First-principles data

orthorhombic Co2Ge3Nb3W in Amm2, #38
functional: HISS
remark: doubtful
cell volume per atom: 15 Å³/atom

monoclinic Li3NbS2Se2 in Cc, #9, Cc ordering, 53% unlike pairs
functional: HSE
cell volume per atom: 29 Å³/atom

orthorhombic Co2Cu3Ni2 in Imm2, #44, uniaxially strained by -1% along [001]
functional: EAM (force field)
cell volume per atom: 11 Å³/atom

Ga2ScAlO6 in C2/m
functional: vdW-DF2
cell volume per atom: 11 Å³/atom

orthorhombic BiMg2O6P in Cmcm, #63
functional: HSE
cell volume per atom: 12 Å³/atom
measured: BiMg2O6P (Pnma): volume = 12.25 Å³/atom (diffraction)

stannite Cu2CdGeSe4 in I-42m
functional: PET-OMat-S (machine-learned potential)
cell volume per atom: 24 Å³/atom

tetragonal Al3Co3NbTa in P4mm, #99, (001) plane strained biaxially by +1%
functional: MACE-MPA-0 (machine-learned potential)
cell volume per atom: 14 Å³/atom

cubic Cd6HfO8 in Fm-3m, #225, under 2 GPa pressure
functional: HSE
cell volume per atom: 14 Å³/atom